Computed values

Within MACE-MPA-0+D3(BJ) (machine-learned potential), an Ag dopant on a Ta site (AgTa) (site 1 of 2) in SrTa₄O₁₁ (space group P6₃22) (1 in 8) is found to have a substitution energy of 13.02 eV.

Within MACE-MPA-0 (machine-learned potential), a neutral O-site vacancy (VO) (4-fold site) in Ba₂LaZrO₆ (space group C2/m) (30-atom cell, from the pure elements) is found to have a formation energy of -0.90 eV.

Within HSE06+D3(BJ), a Ge dopant on an As site (GeAs) in AsP (space group P2₁/m) (1 in 16) (remark: doubtful: it includes the strain energy of another functional's geometry) is found to have a substitution energy of 0.18 eV.

Ga substituting for Mg in KMgAgSe2 (space group C2/m) (1 in 6) was studied in r2SCAN, where its lattice constant a equals 6.217 Å, its lattice constant b equals 14.22 Å, its lattice constant c equals 6.316 Å, its mean distance from the doped site to its 4 nearest neighbours equals 2.626 Å and its change in volume per atom equals 0.607 %.

V substituting for Si in CdI2-type SiS2 (space group P-3m1) (1 in 9) was studied in rVV10, where its substitution energy equals -0.44 eV.

A neutral Pt-site vacancy (VPt) in Fe₂PtNi (space group I4/mmm) (32-atom cell) was studied in HSE06, where its density of states within about 0.4 eV of the Fermi level equals 0.391 states/eV per atom, its spin polarisation near the Fermi level equals -52.09 % and its largest spin moment on one atom equals 3.357 μB.

Within HSE06, Ta₅Nb₃ (space group P4/mmm) is found to have a density of states within about 0.2 eV of the Fermi level of 1.230 states/eV per atom.

The (110) surface plane of NbRu₃Ge₂ (space group P4/mmm) (8.5 Å film) was studied in HSE06, where its theoretical band gap equals 0.00 eV.

The (001) surface plane of FeNi₂ (space group Cmcm) (5.2 Å film) was studied in MACE-MPA-0 (machine-learned potential), where its surface energy equals 2.35 J/m².

The (001) surface plane of TaPd₂ (space group I4/mmm) (8.4 Å film) was studied in HSE06, where its work function equals 5.28 eV.

The (110) surface plane of CaMgAgGa (space group F4̄3m) (9.8 Å film) was studied in vdW-DF3-opt2 (remark: doubtful: it includes the strain energy of another functional's geometry), where its surface energy equals 0.82 J/m².

CuGeP2 (space group I-42d) was studied in r2SCAN, where its formation energy equals -0.08 eV per atom.

Sc₆PtSe₂ (space group P6̄2m) was studied in MACE-MPA-0 (machine-learned potential), where its formation energy equals -0.98 eV per atom.

YScGa₆Al₄N₁₂ (space group C2) was studied in rSCAN (remark: doubtful: it includes the strain energy of another functional's geometry), where its formation energy equals -1.06 eV per atom.

Within r2SCAN+D3(BJ)-ATM, the (100) surface plane of MgZnO₂ (space group P4̄m2) (8.1 Å film) is found to have a surface energy of 1.47 J/m².

The (001) surface plane of Pd₄Au (space group Immm) (13.9 Å film) was studied in r2SCAN, where its surface energy equals 1.86 J/m².

A neutral K-on-La antisite in KLaFe2O6 (space group P4/mmm) (40-atom cell) was studied in PBEsol (remark: doubtful), where its net spin moment of the cell equals 25.81 μB.

Within HSE06, a neutral Mg-site vacancy (VMg) (6-fold site) in Mg₅PdZn₂ (space group Fmmm) (32-atom cell, from the pure elements) (remark: doubtful: it includes the strain energy of another functional's geometry) is found to have a formation energy of 0.35 eV.

Within PBEsol, the (110) surface plane of pyrite-type SiN₂ (7.9 Å film) is found to have an ionization energy of 5.40 eV.

Within PET-OMat-S (machine-learned potential), Ta₆FeIr (space group Pm3̄) is found to have a volume of 16.9 Å³ per atom.

Within PBEsol+DMFT, the (110) surface plane of Fe₂Co (space group I4/mmm) (5.9 Å film) is found to have a largest lasting moment of a d shell in the paramagnet of 2.569 μB and a largest instantaneous moment of a d shell of 2.776 μB.

Within PBEsol, the (10-11) surface of PtPd3Cu3 (space group R-3) (11.0 Å film) is found to have a work function of 5.02 eV.

Within r2SCAN, Sc substituting for Nb in Zr2Nb3Fe (space group R-3m) (8.33% Sc) is found to have a lattice constant a of 5.663 Å, a lattice constant c of 12.09 Å, a mean distance from the doped site to its 12 nearest neighbours of 2.983 Å and a change in volume per atom of 0.691 %.

Within r2SCAN, SrCu2Se2 (space group P-3m1) is found to have a hole mass (harmonic mean over directions) of 0.295 m_e.

Within WC, Ag₂Ga₄As₂SeS₃ (space group C2) is found to have a volume of 22.6 Å³ per atom.

The (010) surface plane of Ag₂TlAsS₄ (space group I222) (16.9 Å film) was studied in r2SCAN, where its mean distance to the nearest neighbour equals 2.397 Å, its distance between the film's outermost nuclei equals 16.30 Å and its shortest distance between two atoms equals 2.148 Å.

Within HSE06, the (100) surface plane of Ag₂Zn₈Ga (space group C2/m) (6.7 Å film) is found to have a theoretical band gap of 0.00 eV.

Measurements on undoped Th3As4 (I-43d) find a band gap of 0.43 eV (experimental value quoted from the Gmelin handbook). Within HSEsol, Bi substituting for As in Th3As4 (space group I-43d) (6.25% Bi) (remark: doubtful: the k-mesh, or the interpolation on it, may be too coarse) is found to have a theoretical widest gap near the Fermi level of 0.569 eV and a theoretical gap between filled and empty levels of 0.569 eV.

Within LDA, the (001) surface plane of RuGa₂ (space group Fddd) (10.8 Å film) (remark: doubtful: it includes the strain energy of another functional's geometry) is found to have a surface energy of 2.10 J/m².

A Sn dopant on an Al site (SnAl) (site 4 of 4) in WMoPtAl₉ (space group P312) (1 in 27) was studied in PBEsol, where its density of states within about 0.4 eV of the Fermi level equals 0.432 states/eV per atom.

Within r2SCAN, a neutral Mg-on-Mo antisite in MgMoRh2 (space group P4/mmm) (32-atom cell) is found to have a density of states within about 0.4 eV of the Fermi level of 0.584 states/eV per atom.

Within r2SCAN+rVV10, the (100) surface plane of perovskite InCrO₃ (8.0 Å film) (remark: not the ground state) is found to have an electron affinity of 4.56 eV.